Within MACE-MPA-0 (machine-learned potential), FeRh$_2$Pt$_3$ (space group No. 156) is found to have a shear modulus (Hill average) of 87.01 GPa, a Young's modulus (Hill average) of 232.3 GPa, an elastic constant C11 of 383.5 GPa, an elastic constant C12 of 175.7 GPa, an elastic constant C13 of 155.9 GPa and an elastic constant C33 of 368.4 GPa.

PbSe (space group No. 139) was studied in rev-vdW-DF2, where its shear modulus (Hill average) equals 28.37 GPa, its Young's modulus (Hill average) equals 71.59 GPa and its Poisson's ratio (Hill average) equals 0.262. Experiment gives PbSe (Fm-3m) a shear modulus of 26.2 GPa (isotropic average of measured elastic constants) and a Poisson's ratio of 0.29 (300 K, ultrasonic pulse-echo). Experiment gives PbSe (clausthalite, Fm-3m) a Young's modulus of 66.9 GPa.

Ti6RuTeSe (space group P-6) was studied in PET-OMat-S (machine-learned potential), where its shear modulus (Hill average) equals 42.63 GPa, its Young's modulus (Hill average) equals 114.8 GPa, its elastic constant C11 equals 177.3 GPa, its elastic constant C12 equals 111.5 GPa, its elastic constant C13 equals 91.45 GPa and its elastic constant C33 equals 178.4 GPa.

MgZn$_5$Se$_4$Te$_2$ (space group No. 157) was studied in SevenNet-l3i5 (machine-learned potential), where its shear modulus (Hill average) equals 17.96 GPa, its Young's modulus (Hill average) equals 48.08 GPa, its elastic constant C11 equals 73.69 GPa, its elastic constant C12 equals 40.56 GPa, its elastic constant C13 equals 30.99 GPa and its elastic constant C33 equals 94.60 GPa.